DFT results

Calculations on cubic BaTiO3 (Pm-3m) (started as Pm-3m) with DFT-r2SCAN (remark: doubtful: it includes the strain energy of another functional's geometry) yield an energy relative to the P4mm structure of 6.16 meV/atom.
Calculations on C54-TiSi<sub>2</sub> (+2.25% biaxial strain in the (001) plane, other dimensions held) with DFT-PBE (remark: doubtful) yield an energy relative to the unstrained cell of 13.38 meV/atom.
With PET-OMAD-S (machine-learned potential), we obtain for rhombohedral HgPbO<sub>3</sub> (R32, no. 155) (-1% biaxial strain in the (0001) plane) a volume of 14.4 Å³/atom.
With DFT-PBE, we obtain for AsAl2BN4 (Pm) (+0.75% biaxial strain in the (001) plane) a hole mass (harmonic mean over directions) of 1.279 m_e, an energy relative to the unstrained cell of 1.379 meV/atom and a mean in-plane stress, positive in tension of 3.135 GPa.
Calculations on GaYN2 (Cm) with DFT-PBE yield an electron effective mass of 0.29 m_e.
With DFT-PBE, we obtain for tetragonal ordered Ta<sub>0.8</sub>Nb<sub>0.2</sub>C (I4/mmm, no. 139) a lattice constant a of 3.166 Å, a lattice constant c of 22.38 Å, a density of 12.98 g/cm³, a mean distance to the nearest neighbour of 2.231 Å, a shortest distance from Nb to its first shell of neighbours of 2.239 Å and a longest distance from Nb to its first shell of neighbours of 2.249 Å.
Calculations on tetragonal Ag<sub>4</sub>OI<sub>2</sub> (I4/mmm, no. 139) with SevenNet-l3i5 (machine-learned potential) yield a formation energy of -0.14 eV/atom.
With DFT-r2SCAN, we obtain for hexagonal Ni2In (P63/mmc) (at 3 GPa) a volume of 13.4 Å³/atom. In the lab, Ni2In (P63/mmc) at ambient pressure shows a volume of 13.56 Å³/atom (diffraction).
With BKS (force field), we obtain for α-cristobalite SiO2 (P41212) (remark: doubtful) an energy relative to the Ama2 structure of -26.43 meV/atom.
Calculations on hexagonal La<sub>5</sub>In<sub>3</sub> (P6<sub>3</sub>/mcm, no. 193) with DFT-PBE yield a formation energy of -0.36 eV/atom.
With rev-vdW-DF2, we obtain for trigonal WReSe<sub>2</sub>Te<sub>2</sub> (P3m1, no. 156) a magnetic moment of 0.04 μB/atom.
Calculations on Zr2MoRu3Si3 (Amm2) (+1.5% biaxial strain in the (001) plane) with DFT-PBEsol yield a volume of 15.2 Å³/atom.